TaW5N6 (Pm) | optB88-vdW | electronic density of states near the Fermi level (within about 0.4 eV) 0.459 states/eV per atom
Mg6S5Te (P3m1) | SevenNet-l3i5 (machine-learned potential) | C44 16.15 GPa | Voigt-Reuss-Hill Poisson ratio ν_VRH 0.340 | polycrystalline longitudinal elastic wave velocity vl 5.557 km/s | polycrystalline transverse sound velocity 2.737 km/s | Debye temperature derived from elastic moduli 313.9 K
In (Im-3m) | GGA-PBEsol | lattice parameter along the a axis 3.721 angstrom | density 7.401 g/cm³ | mean distance to the closest neighbouring atom 3.222 angstrom; vs expt.: In (face-centred tetragonal, I4/mmm): density = 7.31 g/cm³ (293 K)
BeZnO2 (P3m1), biaxial ε∥ = +1.5%, (0001) plane | GGA-PBE | V/N 9.8 Å³/atom
CsPbBr2Cl (P4/mmm) | GW (G0W0@LDA) | calculated smallest direct gap 2.765 eV; vs expt.: CsPbBr2Cl (alloy, Pnma): band gap = 2.59 eV
TaCu (R-3m) | PET-MAD-S 1.6 (machine-learned potential) | V/N 15.2 Å³/atom
PtAgCu2 (C2/m) | GGA-PBEsol | V/N 13.8 Å³/atom
NaLiTa2O4 (P-3m1), biaxial ε∥ = +1.6%, (0001) plane | HSE06@PBE | calculated smallest direct gap 2.029 eV
TiMoCoNi (F-43m) | GGA-PBE | density 8.343 g/cm³ | mean distance to the closest neighbouring atom 2.566 angstrom | lattice parameter along the a axis 5.926 angstrom | Ni-site bond length averaged over the 8 nearest neighbours 2.566 angstrom
CuCl2 (P-3m1) | MACE-MPA-0 (machine-learned potential) (remark: doubtful: it includes the strain energy of another functional's geometry) | ΔHf -0.54 eV per atom; vs expt.: CuCl2 (C2/m): formation enthalpy = -218 kJ/mol (298 K)
Mg2CoAlO5 (Ima2) | r²SCAN | largest single-site spin moment (m_max) 0.000 Bohr magnetons
A15 Zr3Au, biaxial ε∥ = -1%, (110) plane | GGA-PBE | V/N 20.8 Å³/atom; vs expt.: unstrained Zr3Au (Pm-3n): volume = 20.64 Å³/atom (diffraction)
VMnAl2B2 (Amm2), biaxial ε∥ = +2%, (001) plane | PET-OMat-S (machine-learned potential) | total energy per atom referenced to zero strain 8.212 meV/atom | half-trace of the in-plane stress tensor (compression negative) 6.165 GPa
Ba2CuNi2O5 (Cmmm) | r²SCAN | magnetic moment 0.00 μB per atom
BiCuSeO (P4/nmm), 4 GPa | revPBE+D3(BJ) | calculated E_gap 0.43 eV; vs expt.: BiCuSeO (ZrCuSiAs type, P4/nmm) at ambient pressure: band gap = 0.8 eV
LaScTe3 (P3m1), on the lattice of LaAlTe3 | PBE+D3(BJ) | mean distance to the closest neighbouring atom 2.855 angstrom | Sc-site bond length averaged over the 4 nearest neighbours 2.762 angstrom
Pb2SnTiO6 (Pmm2), in the unit cell of Ba2SnTiO6 | GGA-PBE (remark: without LO-TO splitting) | ω_max(Γ) 671 cm^-1
PdPtNi6Si8 (Pm) | MACE-MPA-0 (machine-learned potential) (remark: without LO-TO splitting) | ω_max(Γ) 388 cm^-1
TiNbSiGe (Pmm2) | r²SCAN+rVV10 (remark: doubtful: it includes the strain energy of another functional's geometry) | ΔHf -0.44 eV per atom
Pb2NbSnO6 (P4/mmm) | GGA-PBE | V/N 14.1 Å³/atom
InGaZnO4 (R3m) | LDA (remark: without LO-TO splitting) | ω_max(Γ) 654 cm^-1
zinc-blende SiC | PBE+D3(BJ) | ΔHf -0.29 eV per atom; vs expt.: formation enthalpy = -65.3 kJ/mol (β, cubic, 298 K)
B2 WMo (Pm-3m) | LDA | electronic density of states near the Fermi level (within about 0.2 eV) 0.515 states/eV per atom | average vF 6.608 10⁵ m/s | total energy with respect to the P21/m structure -12.29 meV/atom
ReSnSe4 (P-6m2) | LDA (VWN) | electronic density of states near the Fermi level (within about 0.2 eV) 0.568 states/eV per atom
rock-salt RbCl (Fm-3m) | GGA-PBE (remark: without LO-TO splitting) | ω_max(Γ) 103 cm^-1; vs expt.: RbCl (Fm-3m): highest zone-centre phonon = 118 cm⁻¹ (film, far-infrared transmission)
HfNbC2 (P4/mmm) | revPBE | electronic density of states near the Fermi level (within about 0.2 eV) 0.303 states/eV per atom
CaBi3 (Pm-3m), on the lattice of BaBi3 | GGA-PBEsol (remark: doubtful) | electronic density of states near the Fermi level (within about 0.2 eV) 0.476 states/eV per atom | average vF 9.319 10⁵ m/s
bromargyrite (AgBr), 3 GPa | r²SCAN | lattice parameter along the a axis 5.675 angstrom | density 6.823 g/cm³ | mean distance to the closest neighbouring atom 2.838 angstrom | minimum distance from Br to its nearest neighbors 2.838 angstrom | longest Br–X distance (X = first-shell neighbor) 2.838 angstrom | relative volume change -5.484 %; vs expt.: AgBr (bromyrite, Fm-3m) at ambient pressure: density = 6.474 g/cm³; AgBr (fcc, Fm-3m) at ambient pressure: a = 5.77 Å
MgSnO2 (Pm) | SevenNet-0 (machine-learned potential) | ΔHf -1.83 eV per atom
W3MoSi8 (C2/m) | MACE-MPA-0 (machine-learned potential) | compression modulus 295 GPa
Pt6GaSb (P4/mmm) | r²SCAN | electronic density of states near the Fermi level (within about 0.2 eV) 0.377 states/eV per atom
tetragonal SiS2 (I-42d), biaxial ε∥ = -1.5%, (001) plane | LDA (remark: without LO-TO splitting) | ω_max(Γ) 544 cm^-1; vs expt.: unstrained SiS2 (bulk chain structure of edge-sharing tetrahedra, Ibam): highest zone-centre phonon = 630 cm⁻¹ (Raman)